First-principles data

When rhombohedral Li2HfMoO6 (R3, no. 146) is calculated with PBE (remark: doubtful: it includes the strain energy of another functional's geometry), the formation energy is -2.4 eV/atom. We ran LDA on tetragonal GaAlTeO6 (P-42_1m, no. 113) (remark: doubtful: it includes the strain energy of another functional's geometry) and found that its formation energy is -2.2 eV/atom. When cubic K2AgAlCl6 (Fm-3m, no. 225) is calculated with PET-OMAD-S (machine-learned potential), the formation energy is -1.5 eV/atom. When tetragonal LuYAl2O6 (P4/mmm, no. 123) is calculated with revPBE (remark: doubtful: it includes the strain energy of another functional's geometry), the formation energy is -3.1 eV/atom. When MoSiAs (P4/nmm) is calculated with MACE-MPA-0 (machine-learned potential), the formation energy is -0.3 eV/atom. When orthorhombic VTiSi4 (F222, no. 22) is calculated with PBE, the formation energy is -0.5 eV/atom. We ran r²SCAN on rhombohedral MgGa2As2 (R-3m, no. 166) (remark: doubtful: it includes the strain energy of another functional's geometry) and found that its formation energy is -0.4 eV/atom. We ran AM05 on BP (P-6m2) (started as WC type) (remark: doubtful: it includes the strain energy of another functional's geometry) and found that its formation energy is 0.8 eV/atom. Measurements on BP (F-43m) find a formation enthalpy of -0.598 eV per atom (give or take 0.024, from β-rhombohedral boron and white phosphorus, at 298 K, by fluorine combustion calorimetry).